Computed values

- AgMg<sub>2</sub>GaSe<sub>4</sub>(211) surface (space group I-42m, No. 121): r2SCAN+rVV10 γ<sub>surf</sub> 0.68 J/m²
- Cu<sub>3</sub>GeTe<sub>4</sub> (space group I-42m, No. 121): r2SCAN+rVV10 shear modulus μ 22 GPa, Young modulus 58 GPa
- Sr11Sb10 (space group Immm): DFT (r2SCAN) largest local moment 0.19 Bohr magnetons, volume magnetization μ<sub>0M</sub> 0.00 T, absolute DOS spin polarization at E<sub>F</sub> 0.00 %, energy advantage of parallel spin alignment over the best alternative arrangement -5 meV per magnetic atom
- K<sub>3</sub>Tl<sub>3</sub>Bi<sub>2</sub>(010) surface (space group Cmcm, No. 63): RPBE (remark: relaxed again to a c axis 7% longer than its try's) *OH adsorption energy ΔE from RPBE -0.41 eV
- rutile-type iridium oxide, neutral V<sub>O</sub>, O-rich limit: DFT (r2SCAN) defect formation energy 3.74 eV
- SnS (tin monosulfide) (space group Pmn2<sub>1</sub>, No. 31): r2SCAN+rVV10 atomic volume 26.6 Å^3/atom; vs experimental value: SnS (Pnma): volume 24.54 Å³/atom (diffraction)
- Pm15SbSe8O48 (space group P1): DFT (r2SCAN) density ρ 6.55 g/cm3, formation energy with respect to competing phases 85 meV/atom
- γ-stannous fluoride: HSE06+D3 net magnetization 0.00 Bohr magnetons per atom
- PdSi (space group P4/nmm): DFT (r2SCAN) shear modulus μ 60 GPa, Young modulus 162 GPa
- Ta<sub>3</sub>Al<sub>2</sub>N (space group P4<sub>1</sub>32, No. 213): r2SCAN+rVV10 net magnetization 0.00 Bohr magnetons per atom
- Ba7La16Cu4MgPt4O40 (space group P1): r2SCAN+U (remark: the magnetic order is undecided) net magnetization 0.06 Bohr magnetons per atom
- TbH<sub>2</sub>Br (space group R-3m, No. 166): DFT (r2SCAN) energy of the next band above the CBM at the same k-point, relative to the CBM 0.84 eV, minimum splitting between the top two valence bands near the VBM 1.64 eV, effective hole mass m<sub>h</sub>* along the direction of smallest mass 0.18 m_e, magnitude of the exchange splitting of the valence band edge 0.00 eV, VB1–VB2 splitting at the VBM 1.98 eV
- Cu7Ag (space group Pmmm), (001) surface: DFT (r2SCAN) γ<sub>surf</sub> 1.36 J/m²
- Zr<sub>2</sub>Ru<sub>5</sub>SiB<sub>2</sub>(210) surface (space group P4/mbm, No. 127): DFT (r2SCAN) γ<sub>surf</sub> 2.85 J/m²
- Ca<sub>3</sub>Cu<sub>3</sub>Ga<sub>8</sub> (space group Immm, No. 71): r2SCAN+rVV10 density ρ 5.87 g/cm3, formation energy with respect to competing phases 22 meV/atom, atomisation energy per atom 3.52 eV per atom, D(E<sub>F</sub>) 0.25 per eV per atom
- Ga2Al4O9 (space group P-3c1): hybrid DFT (HSE06) calculated direct band gap 6.72 eV, density ρ 4.90 g/cm3, formation energy with respect to competing phases 18 meV/atom
- Ba<sub>3</sub>Sn<sub>2</sub>P<sub>4</sub> (space group P2<sub>1</sub>/c, No. 14): r2SCAN+rVV10 shear modulus μ 25 GPa, Young modulus 64 GPa
- ThCu4Au (space group F-43m): DFT (r2SCAN) net magnetization 0.00 Bohr magnetons per atom
- Ta<sub>2</sub>RhAl<sub>3</sub> (space group P6<sub>3</sub>/mmc, No. 194): DFT (r2SCAN) bulk modulus B 191 GPa
- LaTa<sub>2</sub>Ge<sub>2</sub> (space group I4/mmm, No. 139): DFT (r2SCAN) formation enthalpy -0.59 eV per atom
- RbSbS<sub>2</sub> (space group P-1, No. 2): r2SCAN+rVV10 bulk modulus B 22 GPa
- Zr<sub>3</sub>Hg(210) surface (space group Pm-3n, No. 223): DFT (r2SCAN) γ<sub>surf</sub> 1.88 J/m²
- Zr<sub>2</sub>Ta<sub>3</sub>Si<sub>4</sub> (space group Pnma, No. 62): DFT (r2SCAN) bulk modulus B 189 GPa
- Na<sub>2</sub>SnO<sub>3</sub> (sodium stannate) (space group C2/c, No. 15): hybrid DFT (HSE06) formation enthalpy -1.75 eV per atom; vs experimental value: Na2SnO3 (phase not stated): formation enthalpy -276 kcal/mol (298 K)